crystal  symmetry  expt.  functional  ε(0)
Sr2GeO4  P2_1/c, #14  -  HSE06  13
ilmenite-type MgGeO3  R-3  MgGeO3 (Pbca): static permittivity 6.8 (polycrystal, microwave dielectric measurement)  r2SCAN+U  10
CdAg2SiTe4  I-42m, #121  -  r2SCAN+rVV10  12
InSI  P2_1/c, #14  -  HSE06  10
MnAsO4  P21/c  -  r2SCAN+U, with HSE06's ε∞  10
CdAlSbTe  R3m  -  HSE06+D3  10
Ge2VO6  C2/c, #15  -  r2SCAN+U, with HSE06's ε∞  15
Cu3TiO4  P2/m  -  r2SCAN+U, with HSE06's ε∞  23
olivine Mg2SiO4  -  static permittivity 6.2 (forsterite, at 1 MHz)  r2SCANh  7
BiErO3  R3c, #161  -  r2SCANh  20
CuGeAsS  Pca2_1, #29  -  r2SCAN+rVV10  15
mullite-type Ga4Bi2O9  -  -  r2SCANh  18
AlInMnS4  Pnma, #62  -  r2SCAN, with PBEsol+U's ε∞  16
TaCuK2Se4  Fddd, #70  -  r2SCAN+rVV10  8
V5Cs2O13  I4mm, #107  -  r2SCAN+U, with HSE06's ε∞  6
Eu2SiO4  P2_1/c, #14  -  r2SCAN, with HSE06's ε∞  13
Al2Zn2S5  P2_1, #4  -  r2SCANh  7
Mo3Ba2O10  C2/m, #12  -  r2SCAN+U, with HSE06's ε∞  41
Ag2InBSe4  I-4  -  r2SCANh  10
NbTl3Se4  I-43m, #217  -  HSEsol  20
NbSbO5  Cc  -  r2SCAN  16
BaSbO2Cl  Cmcm, #63  -  r2SCANh  10
Na2MgHfP2O12S  Cc, #9  -  PBE0  8
MnWO4  P2/c  static permittivity 14.3 (298 K, eps22 component, 5-500 kHz)  r2SCAN+U+rVV10, with HSE06's ε∞  15
InAsS3  Cmc2_1, #36  -  HSEsol  33
NaSmS2  R-3m  -  HSEsol  13
ZnAlSbTe  Pmn21  -  HSE06  11
Cu2CdGeSe2S2  C2  -  r2SCAN  12
double perovskite InBa2SbO6  -  InBa2SbO6 (tetragonal): static permittivity 15.2 (at 1 MHz)  r2SCANh  17
Sr2BaO3  P-3m1, #164  -  r2SCANh  23
Mn3WO6  R-3  -  r2SCAN+U, with HSE06's ε∞  30
monoclinic Cu2GeS3  Cc, #9  -  r2SCAN  14